According to LDA, LaIrAl₂(11-20) surface [R3m] (film thickness 8.7 Å) has a DOS within ~0.2 eV of E_F of 0.565 states/eV per atom. According to HSE06, the (11-20) face of LaFeO₃ (lanthanum ferrite) [R-3c] (film thickness 10.9 Å) (remark: doubtful: it includes the strain energy of another functional's geometry) has an E_surf of 0.8 J m-2. According to PET-OMAD-S (machine-learned potential), ordered LaCsSe₀.₇₅S₀.₂₅Te [R3m] has an E_form of -1.5 eV/atom. According to r²SCAN+D3(BJ), a 2D slab of In₄Ga₂Te₃Se₃ [Cm] (1-layer-thick film) has a theoretical electronic band gap of 1.5 eV. According to optB88-vdW, a substitutional bromine impurity at the chlorine site in NaO₂Cl [C2/c] (1 of 6 replaced) (remark: doubtful: it includes the strain energy of another functional's geometry) has an energy of substitution of 0.0 eV. At the SevenNet-l3i5+D3(BJ) (machine-learned potential) level, a substitutional nitrogen impurity at the oxygen site (site 5 of 6) in ordered SrHf₀.₇₅Ti₀.₂₅O₃ [P-1] (1 of 24 replaced) shows an energy of substitution of 5.4 eV. At the TPSS level, a substitutional germanium impurity at the cobalt site in delafossite PtCoO₂ (1 of 7 replaced) shows a DOS within ~0.4 eV of E_F of 0.396 states/eV per atom. At the PBEsol level, ordered Cd₀.₂Hg₀.₈Se₀.₈Te₀.₂(100) surface [I-4m2] (film thickness 6.6 Å) shows an E_surf of 0.2 J m-2. According to PBEsol, Hf substituting for Sc (site 2 of 2) in MgSc4Ag5 [P4/mmm] (1 in 16) has a DOS within ~0.4 eV of E_F of 0.882 states/eV per atom. At the r2SCAN level, ordered Zr₀.₅Ti₀.₅Ni₂Al [P4/mmm] shows a V/N of 13 Å^3/atom. According to PBEsol, the (110) surface of Cr2FeAl [F-43m] (6.0 Å film) (remark: doubtful) has a DOS within ~0.2 eV of E_F of 0.959 states/eV per atom, an electron spin polarization in an energy window around E_F of -15.60 % and a maximum local spin moment of 2.505 μB. According to PET-OMat-S (machine-learned potential), UAuSn [P6₃/mmc] has an E_form of -0.2 eV/atom. According to r²SCAN+rVV10, a substitutional cadmium impurity at the aluminum site in CaMgAl₄ [F-43m] (25% Cd doping) has a DOS within ~0.4 eV of E_F of 0.485 states/eV per atom. According to MACE-MPA-0 (machine-learned potential), Zr₆SnBi₂ [P-62m] has an E_form of -0.4 eV/atom. At the PBEsol level, a (100) film of ScMnSi (about 8 Å thick (on the ordered crystal's own axes), with Fe for the outermost Mn) shows a work function φ of 3.8 eV. At the r2SCAN level, LiNaPb2Br6 [R3] shows a reciprocal of the direction-averaged inverse hole effective mass of 1.174 m0. According to MS1, FeCuPd₈Pt [Cm] has a DOS within ~0.4 eV of E_F of 0.985 states/eV per atom, an electron spin polarization in an energy window around E_F of -17.66 % and a maximum local spin moment of 3.510 μB. According to SevenNet-l3i5 (machine-learned potential), SrCuNiP₂(100) surface [I-4m2] (film thickness 6.0 Å) has an E_surf of 0.7 J m-2. According to PET-OMat-S (machine-learned potential), the neutral hydrogen interstitial in Ti₃Zn₂N [P4₁32] (24-atom supercell, referenced to the pure elements) has an E_f of -0.2 eV. At the r2SCAN level, a neutral Sn-on-Zn antisite in ZnSnO3 [Pnc2] (40-atom cell, from the pure elements) (remark: doubtful) shows an E_f of 2.2 eV. According to r2SCAN, ordered In₁.₅Ga₀.₅S₂Te [Cm] has a DOS within ~0.4 eV of E_F of 0.060 states/eV per atom. At the r²SCAN+rVV10 level, YRuSi(010) surface [Pnma] (film thickness 8.6 Å) shows a DOS within ~0.2 eV of E_F of 0.669 states/eV per atom. At the PBEsol level, La₅RuSn₂(010) surface [Pbam] (film thickness 18.7 Å) shows an E_surf of 0.9 J m-2. At the LDA level, Au₂AgZn [R-3m] (remark: doubtful: it includes the strain energy of another functional's geometry) shows an E_form of -0.1 eV/atom. According to PBEsol, a 2D slab of LaHI₂ has an E_vac − E_CBM of 3.4 eV. According to MS-B86bl, CaPdAs2 [Cmcm] (remark: doubtful: it includes the strain energy of another functional's geometry) has an E_form of -0.8 eV/atom. At the HSEsol level, a neutral nitrogen vacancy defect (next to 6 Zr) in CaZr₃N₄ [P6₃/mmc] (supercell of 48 atoms) shows a DOS within ~0.4 eV of E_F of 0.222 states/eV per atom. At the r2SCAN level, a substitutional hafnium impurity at the zirconium site (14-fold site) in Zr₅Al₂Sn [Fmmm] (1 of 20 replaced) shows a DOS within ~0.4 eV of E_F of 1.099 states/eV per atom. In experiments on undoped ZnSiAs2 (I-42d), the band gap is 1.7 eV. At the r2SCAN level, a substitutional niobium impurity at the zinc site in chalcopyrite zinc silicon arsenide (6.25% Nb doping) shows a theoretical largest spacing between adjacent energy levels near the Fermi level of 0.387 eV and a theoretical energy separation between the highest filled and lowest empty states of 0.294 eV. According to r2SCAN, H₂MnPO₅ [P-1] has a net spin magnetisation per cell of 16 μB and a maximum local spin moment of 3.717 μB. According to HSE06, Ba₂MgAu₆Si(11-20) surface [R-3m] (film thickness 6.7 Å) (remark: doubtful) has a DOS within ~0.2 eV of E_F of 0.172 states/eV per atom. At the r2SCAN level, LiEuO₂ [Pnma] (remark: doubtful: the gap is so narrow that the bands may be crossed or inverted) shows a theoretical electronic band gap of 0.1 eV.